PBEsol predicts that CdMg5O6 (Cm) has a theoretical E_g (direct) of 2.128 eV. PET-OMat-S (machine-learned potential) gives TaNbC2 (P-6m2) a formation energy from the elements of -0.50 eV per atom. r2SCAN+rVV10 predicts that WSnS4 (Pmma) (+1% strain along the [010] axis, no transverse cell relaxation) (remark: doubtful: it relaxed to a cell whose proportions differ from the given one's by over 8%) has a mean density of states in a window of roughly ±0.4 eV centred on E_F of 0.285 states/eV per atom, a ΔE vs. the undeformed cell of 0.955 meV per atom and a uniaxial tensile stress (negative in compression) of 1.496 GPa. revPBE+D3(BJ) predicts that corundum-type In2S3 has a theoretical E_g (direct) of 0.762 eV. Experimentally, In2S3 (β, I41/amd) has a smallest direct gap of 2.0 eV (300 K, optical). PBE+D3(BJ) gives MgTl2As2 (R-3m) a volume of 26.7 A^3/atom. PBE gives Na2AgCuO4 (Amm2) (+1.5% biaxial strain in the (100) plane) a volume of 15.1 A^3/atom. r2SCAN+rVV10 gives ordered PbGe2.5Si2.5 (Pm) (remark: doubtful: it includes the strain energy of another functional's geometry) a formation energy from the elements of 0.23 eV per atom. PBE predicts that ScAlIn2O6 (R3) has a CBM effective mass of 0.32 m0. PBE+D3(BJ) gives InGa3Se3S (P3m1) (+1.5% uniaxial strain along [0001], other dimensions held) a wavenumber of the lowest-lying optical phonon at the Brillouin zone centre (negative if imaginary) of 16.43 cm^-1. CHGNet 0.3.0 (machine-learned potential) gives rutile NbO2 (P42/mnm) a volume of 12.2 A^3/atom. In experiments on NbO2 (I41/a), the volume is 11.59 Å³/atom (diffraction). PET-OMat-S (machine-learned potential) gives InGaAl2Sb4 (Pm) a volume of 31.7 A^3/atom. PBE predicts that ordered Hf0.5Ti0.5C (R-3m) has a mass density of 9.082 g/cm3, a ⟨d_NN⟩ of 2.235 Å, a lattice constant a of 3.192 Å, a lattice parameter c of 15.56 Å and an average Ti-site bond length (6 nearest neighbors) of 2.215 Å.